| Formula | Symmetry | System | Functional | Result | expt. |
|---|---|---|---|---|---|
| wolframite-type TaGaO4 | - | Sr dopant on a Ta site, on 1 of 4 sublattice sites | PBEsol | calculated widest band gap in the vicinity of the Fermi level 3.256 eV; calculated occupied-unoccupied gap 0.000 eV | undoped TaGaO4 (P2/c): band gap 4.61 eV (powder, diffuse reflectance) |
| chalcopyrite CdGeAs2 | - | - | CAM-B3LYP | calculated widest band gap in the vicinity of the Fermi level 2.446 eV; calculated occupied-unoccupied gap 2.446 eV | band gap 0.53 eV (chalcopyrite, 298 K) |
| Ti2MgO5 | C2/c | - | HSE06 | calculated widest band gap in the vicinity of the Fermi level 4.401 eV; calculated occupied-unoccupied gap 4.401 eV | Ti2MgO5 (alloy, Cmcm): band gap 3.4 eV |
| calcite-type FeBO3 | R-3c | Zn dopant on a Fe site, on 1 of 8 sublattice sites | DD-RSH-CAM | calculated widest band gap in the vicinity of the Fermi level 4.292 eV; calculated occupied-unoccupied gap 0.000 eV; net spin magnetic moment per cell 4 Bohr magnetons; highest spin moment of any atom 4.430 Bohr magnetons | - |
| Ag3PSe4 | P-43n | neutral O at an interstitial site, simulation box of 32 atoms | MS-PBEl | calculated widest band gap in the vicinity of the Fermi level 0.393 eV; calculated occupied-unoccupied gap 0.000 eV | - |
| Pt3MnO8 | - | Sb dopant on a Pt site in a sheet, on 1 of 9 sublattice sites | PBEsol | calculated widest band gap in the vicinity of the Fermi level 0.827 eV; calculated occupied-unoccupied gap 0.000 eV | - |
| MoNbS3Se | - | As dopant on a Se site in a sheet, on 1 of 6 sublattice sites | r²SCAN+SOC | calculated widest band gap in the vicinity of the Fermi level 1.149 eV; calculated occupied-unoccupied gap 0.000 eV | - |
| Cu2NaK3As2 | Pm | Cd dopant on a Na site, on 1 of 4 sublattice sites | HSE06 | calculated widest band gap in the vicinity of the Fermi level 0.692 eV; calculated occupied-unoccupied gap 0.000 eV | - |